* 2H-SnS2 [P-3m1], +1% biaxial strain in the (0001) plane: PET-OMAD-S+D3(BJ) (machine-learned potential) (remark: without LO-TO splitting) highest-frequency Γ mode without LO–TO splitting 327 cm⁻¹; vs measured: unstrained SnS2 (P-3m1): highest zone-centre phonon 339 cm⁻¹ (single crystal, room-temperature far-infrared reflectivity)
* rhombohedral InScN₂ [R3̄m, No. 166]: PBE0+D3(BJ) calculated VBM–CBM gap 3.83 eV
* CdZnTe2 [P3m1]: PET-OMAD-S+D3(BJ) (machine-learned potential) K_0 49 GPa
* monoclinic GeSi₃O₈ [C2, No. 5], under biaxial strain of +1.2% in the (001) plane: r²SCAN mean atomic volume 14.8 Å3/atom
* orthorhombic SnNiLu [Pnma, No. 62]: GGA-PBE mean atomic volume 19.5 Å3/atom
* cubic InAgK₂Cl₆ [Fm3̄m, No. 225]: GGA-PBEsol (remark: doubtful) mean electronic dielectric constant ε_∞ 3.782, mean long-wavelength refractive index 1.945
* trigonal GaInSe₂ [P3̄m1, No. 164]: LDA electron band mass 0.07 mₑ
* tetragonal MgAlCH [P4/mmm, No. 123], uniaxial [110] strain of +1.5%, laterally clamped: RPBE calculated VBM–CBM gap 0.00 eV
* orthorhombic SnHfSrPbO₆ [Pmmm, No. 47], pressure: 12 GPa: MACE-MPA-0 (machine-learned potential) (remark: without LO-TO splitting) highest-frequency Γ mode without LO–TO splitting 861 cm⁻¹
* ZrTi3Si4 [Pm], +1.5% biaxial strain in the (001) plane, other dimensions held: LDA electronic density of states near the Fermi level (within about 0.2 eV) 0.316 states/eV per atom
* trigonal AlGa₃As₂Sb₂ [P3m1, No. 156]: GGA-PBE mean atomic volume 26.8 Å3/atom
* Cs2CuBiF6 [P4/mmm]: PBE+U calculated VBM–CBM gap 0.49 eV
* RuWO5 [I4mm]: LDA magnetic moment per atom 0.00 μB per atom
* Cs2IrCl6 [Fm-3m]: HSE maximum local spin moment 0.617 Bohr magnetons
* monoclinic NiFeO₂ [C2/m, No. 12], under uniaxial strain of +0.5% in the [010] direction: SevenNet-l3i5 (machine-learned potential) (remark: doubtful: it relaxed to a cell whose proportions differ from the given one's by over 8%) mean atomic volume 10.2 Å3/atom
* GaYN2 [P-4m2]: PET-OMat-S (machine-learned potential) G_H 34.63 GPa, aggregate Young's modulus Y (VRH) 94.75 GPa, C11 211.4 GPa, C12 52.67 GPa, C13 97.98 GPa, C33 156.1 GPa
* tetragonal SnTiSr₂O₆ [I4/m, No. 87], under uniaxial strain of +0.8% in the [100] direction: MACE-MPA-0 (machine-learned potential) (remark: without LO-TO splitting) highest-frequency Γ mode without LO–TO splitting 740 cm⁻¹
* Zn2SSe [Pmc21]: GGA-PBEsol ρ 4.829 g/cm³, ⟨d_NN⟩ 2.352 angstrom, lattice constant a 3.882 angstrom, b-axis lattice constant 6.723 angstrom, c lattice constant 6.373 angstrom, mean bond length between the Zn site and its 4 nearest neighbours 2.382 angstrom
* GeSi7 [Pmm2]: HSE calculated min. direct gap 1.291 eV
* trigonal GeBi₂Sb₂Te₇ [P3m1, No. 156]: HSE06@PBE (remark: doubtful: the step to a band edge, which was taken from another method's bands, may not hold here) calculated min. direct gap 0.449 eV
* rhombohedral InCuO₂ [R3m, No. 160], under uniaxial strain of +1.5% in the [112̄0] direction: GGA-PBE mean atomic volume 14.2 Å3/atom; vs measured: unstrained InCuO2 (R-3m): volume 13.60 Å³/atom (diffraction)
* orthorhombic Ta₂TiSi₆ [C222, No. 21], under uniaxial strain of +0.8% in the [100] direction: GGA-PBEsol maximum first-shell bond length around tantalum 2.783 angstrom, average transverse strain -0.104 %
* tetragonal AuNaF₄ [I4/mcm, No. 140]: GGA-PBE lattice constant a 5.808 angstrom, c lattice constant 10.69 angstrom, ρ 5.450 g/cm³, ⟨d_NN⟩ 2.056 angstrom, shortest bond length from Na to its first coordination sphere 2.514 angstrom, maximum first-shell bond length around sodium 2.514 angstrom; vs measured: a = 5.64, c = 10.49 Å (KBrF4 type, X-ray powder diffraction), density 5.88 g/cm³ (KBrF4 type, powder, X-ray density)
* Ga2Al2NP3 [Cm]: GGA-PBE electron band mass 0.20 mₑ
* orthorhombic MoTi [Cmmm, No. 65], under biaxial strain of +1% in the (001) plane: SCAN electronic density of states near the Fermi level (within about 0.2 eV) 1.101 states/eV per atom, avg. Fermi velocity v_F 4.615 10⁵ m/s
* monoclinic TiZrSi₂ [P2₁/m, No. 11], under biaxial strain of +0.8% in the (001) plane: GGA-PBE mean atomic volume 16.6 Å3/atom
* B2 RhAl [Pm-3m], at 6 GPa: PET-OMAD-S (machine-learned potential) mean atomic volume 12.7 Å3/atom
* hexagonal Ga₃InC₃ [P6̄m2, No. 187]: GGA-PBEsol electronic density of states near the Fermi level (within about 0.2 eV) 0.290 states/eV per atom
* S [P3221], at 1.5 GPa: PBE+D3(BJ) static dielectric constant κ 7.8; vs measured: S (amorphous) at ambient pressure: static permittivity 4 (298 K)
* rhombohedral Co₂PI [R3̄m, No. 166], in the Fe₂PI lattice: r²SCAN calculated VBM–CBM gap 0.00 eV
* cubic SnTe [Fm3̄m, No. 225], in the GeTe lattice: PET-MAD-S 1.6 (machine-learned potential) K_0 103 GPa; vs measured: unstrained SnTe (cubic, Fm-3m): bulk modulus 44.7 GPa (single crystal, 150 K, from single-crystal elastic constants)
* trigonal Ga₃InTeSe₃ [P3m1, No. 156], under +1.2% shear between [11̄00] and [112̄0]: HSE03 calculated VBM–CBM gap 0.81 eV